r²SCAN predicts that Na₃Fe₂N₄ (space group No. 2) has a calculated density of 3.38 g/cm³, an energy above the convex hull of competing phases of 99 meV/atom and a cohesive energy per atom of 3.62 eV atom⁻¹.
r²SCAN+rVV10 predicts that RbMo₃O₉ (space group No. 12) has a bulk modulus of 52 GPa.
r²SCAN gives Ca3Os2Ga2Si4 (space group Immm) a calculated band-gap energy of 0.00 eV.
r²SCAN predicts that GdZnIn (space group No. 194) has a formation enthalpy of -0.53 eV atom⁻¹.
PBE+D3 predicts that delta-aluminum oxyhydroxide (space group No. 31) has a volume of 7.1 Å³/atom. Experiment gives it a volume of 7.05 Å³/atom (diffraction).
r²SCAN predicts that LaNiSn (space group No. 198) has a calculated density of 7.18 g/cm³, an energy above the convex hull of competing phases of 40 meV/atom, a cohesive energy per atom of 4.56 eV atom⁻¹ and a Fermi-level density of states of 0.32 per eV per atom.
r²SCAN+rVV10 predicts that SmAsS (space group Pnma) (remark: 4f moments left out) has a magnetization M of 0.00 μB per atom.
r²SCAN gives U₂Os₆B (space group No. 225) a magnetization M of 0.00 μB per atom.